{"compound": "tetragonal Ag4Au", "space_group": "I4/m", "system": "pressurized to 2.5 GPa", "method": "PET-OMat-S (machine-learned potential)", "lowest Γ-point phonon frequency excluding acoustic modes (imaginary reported as negative) [cm-1]": 84.54}
{"compound": "monoclinic PdNiV4", "space_group": "P2/m", "method": "r2SCAN", "electronic density of states near the Fermi level (within about 0.4 eV) [states/eV per atom]": 1.005}
{"compound": "rhombohedral Al2CaP2", "space_group": "R-3m", "method": "SevenNet-0 (machine-learned potential)", "remark": "without LO-TO splitting", "maximum zone-center phonon frequency (no LO-TO splitting) [cm-1]": 372}
{"compound": "tetragonal Ag4Mg2CaSr5", "space_group": "I4/mmm", "method": "r2SCAN", "average volume per atom [Å³ per atom]": 31.2}
{"compound": "orthorhombic CaCsI3", "space_group": "Cmcm", "system": "at the lattice parameters of CsPbI3", "method": "PBEsol", "remark": "without LO-TO splitting", "maximum zone-center phonon frequency (no LO-TO splitting) [cm-1]": 173}
{"compound": "Cs2HgSiSe4", "space_group": "I-42m", "method": "HSE06", "volumetric mass density [g/cm^3]": 5.064, "mean distance to the closest neighbouring atom [Å]": 2.662, "a [Å]": 8.684, "length of lattice vector c [Å]": 7.048, "⟨d⟩ from the Cs site to its 14 NNs [Å]": 3.902}
{"compound": "BaSrPdZn", "space_group": "R3m", "system": "on the lattice of BaSrPdAl", "method": "PBEsol", "electron-phonon resistivity at 300 K [μΩ-cm]": 30.5}
{"compound": "Mg3Zn3S4Se2", "space_group": "P4mm", "method": "r2SCAN", "mh* (harmonic average over directions) [m_e]": 0.572}
{"compound": "4H-SiC", "system": "+1.5% [0001]/[1-100] shear strain", "method": "PET-OMat-S (machine-learned potential)", "remark": "without LO-TO splitting", "maximum zone-center phonon frequency (no LO-TO splitting) [cm-1]": 903, "measured": "unstrained SiC (3-layer polytype, F-43m): highest zone-centre phonon = 795 cm⁻¹ (Raman)"}
{"compound": "tetragonal Ga6As5Sb", "space_group": "P-4m2", "method": "r2SCAN", "volumetric mass density [g/cm^3]": 5.338, "mean distance to the closest neighbouring atom [Å]": 2.478, "a [Å]": 4.065, "length of lattice vector c [Å]": 17.22, "⟨d⟩ from the Ga site to its 4 NNs [Å]": 2.489}
{"compound": "tetragonal Al2InAs3", "space_group": "I-4m2", "system": "at the lattice parameters of InAl2P3", "method": "r2SCAN", "lowest Γ-point phonon frequency excluding acoustic modes (imaginary reported as negative) [cm-1]": 53.61}
{"compound": "tetragonal PtNiB2", "space_group": "I-4m2", "system": "pressurized to 4.5 GPa", "method": "r2SCAN", "remark": "without LO-TO splitting", "maximum zone-center phonon frequency (no LO-TO splitting) [cm-1]": 983}
{"compound": "tetragonal CuRhZn2", "space_group": "P4mm", "method": "r2SCAN", "calculated bandgap energy [eV]": 0.00}
{"compound": "orthorhombic Zn2Hg2MgTe5", "space_group": "Imm2", "method": "PBEsol", "mh* (harmonic average over directions) [m_e]": 0.117, "Voigt–Reuss–Hill shear modulus [GPa]": 16.27, "VRH-averaged elastic modulus E [GPa]": 43.40, "polycrystalline Poisson's ratio ν (Hill average)": 0.334, "longitudinal sound speed in the polycrystalline material [km/s]": 3.221}
{"compound": "tetragonal BeLiP", "space_group": "P4/nmm", "system": "under uniaxial strain of +0.75% in the [001] direction", "method": "PET-OMAD-S (machine-learned potential)", "strain energy [meV/atom]": 0.232, "uniaxial stress (tension positive) [GPa]": 0.796}
{"compound": "rhombohedral Zn2Mg3S3Se2", "space_group": "R3m", "system": "under uniaxial strain of -1.5% in the [1-100] direction", "method": "PBEsol", "mean transverse normal strain [%]": 0.501}
{"compound": "monoclinic Ba2Sb2O5", "space_group": "P21/c", "method": "r2SCAN", "heat of formation [eV per atom]": -2.22}
{"compound": "half-Heusler CuMgSb", "method": "r2SCAN", "volumetric mass density [g/cm^3]": 5.880, "mean distance to the closest neighbouring atom [Å]": 2.679, "a [Å]": 6.186, "⟨d⟩ from the Cu site to its 8 NNs [Å]": 2.679, "measured": "a = 6.164 Å (cubic)"}
{"compound": "B2 ZrRu", "method": "r2SCAN+D3(BJ)", "average volume per atom [Å³ per atom]": 17.1, "measured": "volume = 17.21 Å³/atom (diffraction)"}
{"compound": "tetragonal AlMg2CuS4", "space_group": "I-4", "method": "PBEsol", "average volume per atom [Å³ per atom]": 20.2}
{"compound": "cubic spinel Ga2ZnO4", "system": "under uniaxial strain of -1.5% in the [110] direction", "method": "PBEsol", "strain energy [meV/atom]": 1.676, "uniaxial stress (tension positive) [GPa]": -3.448}
{"compound": "tetragonal CoTi5", "space_group": "P4/mmm", "method": "BEEF-vdW", "net spin moment [μB per atom]": 0.00}
{"compound": "tetragonal AlCa2Sr", "space_group": "P4mm", "method": "PBEsol", "electronic density of states near the Fermi level (within about 0.2 eV) [states/eV per atom]": 0.842, "average vF [10⁵ m/s]": 3.422, "Drude plasma energy ħω_p averaged over directions [eV]": 3.348, "in-plane Drude plasma frequency [eV]": 3.348, "c-axis Drude plasma frequency [eV]": 3.347, "ρ0λ averaged over transport directions [10⁻¹⁶ Ω m²]": 19.24}
{"compound": "tetragonal Pt5PdCo2", "space_group": "I4/mmm", "system": "+2.4% axial strain along [001] at fixed cross-section", "method": "PBEsol", "calculated bandgap energy [eV]": 0.00}
{"compound": "Nb4Ir4Ga2BiSb", "space_group": "I-4", "method": "r2SCAN+rVV10", "mh* (harmonic average over directions) [m_e]": 0.454}
{"compound": "monoclinic Hg5CdSe2Te4", "space_group": "Cm", "system": "pressurized to 2 GPa", "method": "MACE-MPA-0 (machine-learned potential)", "lowest Γ-point phonon frequency excluding acoustic modes (imaginary reported as negative) [cm-1]": 20.95}
{"compound": "trigonal Ag2CaTe2", "space_group": "P-3m1", "method": "HSE06", "volumetric mass density [g/cm^3]": 6.107, "mean distance to the closest neighbouring atom [Å]": 2.936, "a [Å]": 4.612, "length of lattice vector c [Å]": 7.542, "⟨d⟩ from the Ca site to its 6 NNs [Å]": 3.193}
{"compound": "cubic PtHfSi", "space_group": "F-43m", "method": "PBEsol", "C44 [GPa]": 84.45, "polycrystalline Poisson's ratio ν (Hill average)": 0.323, "longitudinal sound speed in the polycrystalline material [km/s]": 4.718, "polycrystalline transverse sound velocity [km/s]": 2.415, "Debye temperature ΘD from the average sound velocity [K]": 304.8}
{"compound": "rhombohedral ZnCaSi2", "space_group": "R-3m", "method": "PET-OMAD-S (machine-learned potential)", "average volume per atom [Å³ per atom]": 19.1}
{"compound": "tetragonal Cu2Ti3Hf", "space_group": "P4mm", "method": "PET-OMat-S (machine-learned potential)", "average volume per atom [Å³ per atom]": 16.2}
{"compound": "Y4ZnGa3", "space_group": "P4/mmm", "method": "PBEsol", "electron-phonon resistivity at 300 K [μΩ-cm]": 29.8}
{"compound": "tetragonal TaCdN2", "space_group": "I41/amd", "method": "r2SCAN", "volumetric mass density [g/cm^3]": 11.23, "mean distance to the closest neighbouring atom [Å]": 2.205, "a [Å]": 4.494, "length of lattice vector c [Å]": 9.411, "⟨d⟩ from the Cd site to its 6 NNs [Å]": 2.341}